Calculated properties

Crystal  Space group  System  measured  Method  Remark  Result
InGaAl4As6  P3m1  -  -  GLLB-SC  -  hole mass (harmonic mean over directions) 0.282 m_e
niobium molybdenum sulfide (NbMo3S8)  Pmm2  -  -  r2SCAN+D3(BJ)  -  volume 18.2 Å³/atom
Sc2ZrNbAg4  Pmm2  -  -  PET-OMat-S (machine-learned potential)  -  energy of formation -0.01 eV/atom
Nb2Se5  I4/mmm  -  -  SCAN  -  density of states within about 0.2 eV of the Fermi level 0.490 states/eV per atom
ZrSi2N4  I-42d  lattice parameters set to GeSi2N4 values  -  GFN1-xTB (tight binding)  -  computed band gap 1.51 eV
ScMo4Cr2O17  P-3m1  -  -  PBE+U  -  net moment 0.00 μB/atom
Sn3Ge2SiN8  C2/m  [001] axis strained uniaxially by +1%  -  DFT-PBEsol  -  energy relative to the unstrained cell 1.136 meV/atom; uniaxial stress, positive in tension 3.294 GPa
intermetallic RuNiPt2  P4/mmm  -  -  DFT-PBEsol  -  resistivity times mean free path, ρλ (in the basal plane) 4.518 10⁻¹⁶ Ω m²; resistivity times mean free path, ρλ (along c) 5.020 10⁻¹⁶ Ω m²
intermetallic W3Al  Pm-3n  -  -  DFT-PBEsol  -  bulk modulus 269 GPa
potarite (PdHg)  P4/mmm  -  density = 15.03 g/cm³ (potarite), a = 3.026, c = 3.702 Å (X-ray diffraction)  DFT-PBEsol  -  density 14.93 g/cm³; mean distance to the nearest neighbour 2.840 Å; lattice constant a 3.017 Å; lattice constant c 3.750 Å; mean distance from the Hg site to its 12 nearest neighbours 2.899 Å
Ba2GdSbO6  Fm-3m  -  -  PBE0  -  largest spin moment on one atom 6.835 μB
B2 potassium bromide  -  -  KBr (Fm-3m): density = 2.7505 g/cm³ (298 K)  DFT-PBEsol  -  lattice constant a 3.932 Å; density 3.249 g/cm³; mean distance to the nearest neighbour 3.406 Å; shortest distance from K to its first shell of neighbours 3.406 Å; longest distance from K to its first shell of neighbours 3.406 Å
FePtNi2  R-3m  -  -  r2SCAN+rVV10  -  density of states within about 0.2 eV of the Fermi level 0.973 states/eV per atom; mean Fermi velocity 3.521 10⁵ m/s; spin polarisation near the Fermi level -69.18 %; largest spin moment on one atom 2.989 μB
intermetallic Rh3Cu  Pmmm  lattice parameters set to Pt3Cu values  -  WC  -  density of states within about 0.2 eV of the Fermi level 1.551 states/eV per atom; mean Fermi velocity 2.459 10⁵ m/s
potassium silver telluride (KAgTe)  P4/nmm  -  -  SCAN  -  hole mass (harmonic mean over directions) 0.376 m_e
intermetallic CoCu  P3m1  under biaxial strain of -0.75% in the (0001) plane  -  MEAM (force field)  -  energy relative to the unstrained cell 1.281 meV/atom; mean in-plane stress, positive in tension -2.423 GPa
rock-salt SnS  Fm-3m  -  volume = 24.39 Å³/atom (diffraction)  DFT-PBEsol  -  volume 24.2 Å³/atom
Ge2BiSb3Te8  Pm  under biaxial strain of -1.6% in the (001) plane  -  rev-vdW-DF2  -  lattice constant a 7.330 Å; lattice constant b 4.234 Å; lattice constant c 14.21 Å; density 6.649 g/cm³; mean distance to the nearest neighbour 2.975 Å; shortest distance from Te to its first shell of neighbours 2.829 Å
zirconium carbide (Zr6C5)  C2/m  -  -  DFT-r2SCAN  doubtful  mean distance to the nearest neighbour 2.273 Å; lattice constant b 10.01 Å
Ge3SiO8  P2/m  -  -  PET-OMat-S (machine-learned potential)  -  volume 9.3 Å³/atom
intermetallic TiMo  Cmmm  -  -  AM05  -  lowest optical phonon at the zone centre (negative if imaginary) 177.4 cm⁻¹
NiSi2  Fm-3m  -1.5% uniaxial strain along [001]  unstrained NiSi2 (Fm-3m): volume = 13.17 Å³/atom (diffraction)  PET-MAD-S 1.6 (machine-learned potential)  -  volume 12.8 Å³/atom
cadmium dichloride (CdCl2)  -  2D sheet  -  DFT-PBE  -  ionization energy 8.15 eV
intermetallic Pt3Ni3Al2  Pmmm  under biaxial strain of +2.4% in the (001) plane  -  DFT-PBE  -  lattice constant a 3.729 Å; lattice constant b 3.930 Å; lattice constant c 7.377 Å; density 12.52 g/cm³; mean distance to the nearest neighbour 2.590 Å; shortest distance from Al to its first shell of neighbours 2.559 Å
intermetallic Fe2CoPd  P4/mmm  +4.5% shear, axes [100] and [001]  -  EAM (force field)  -  energy relative to the unstrained cell 6.597 meV/atom; shear stress 3.777 GPa
PbTiO2Se  P4/mmm  -  -  vdW-DF-cx  doubtful  shear modulus (Hill average) 58.14 GPa; Young's modulus (Hill average) 149.4 GPa; elastic constant C11 258.2 GPa; elastic constant C12 154.1 GPa; elastic constant C13 27.78 GPa; elastic constant C33 174.6 GPa
cadmium zinc telluride (CdZnTe2)  Cm  under biaxial strain of +3% in the (001) plane  -  DFT-r2SCAN  doubtful  energy relative to the unstrained cell 10.56 meV/atom
Sr2HfTiO6  I4/m  -  -  DFT-r2SCAN  doubtful  mean electron mass 0.83 m_e
Si2SnGe  P31m  -  -  DFT-r2SCAN  -  computed smallest direct gap 0.609 eV
GeTi2O6  C2  -  -  DFT-PBEsol  doubtful: it includes the strain energy of another functional's geometry  energy of formation -2.52 eV/atom
tantalum monophosphide (TaP)  I4_1md  -  -  DFT-PBE  -  shear modulus (Hill average) 119.0 GPa; Young's modulus (Hill average) 299.3 GPa; elastic constant C11 354.0 GPa; elastic constant C12 165.5 GPa; elastic constant C13 133.4 GPa; elastic constant C33 291.8 GPa
tungsten titanium oxide (WTiO4)  Cmmm  under biaxial strain of +1% in the (010) plane  -  DFT-PBE  -  density of states within about 0.2 eV of the Fermi level 0.656 states/eV per atom; energy relative to the unstrained cell 3.771 meV/atom; mean in-plane stress, positive in tension 5.631 GPa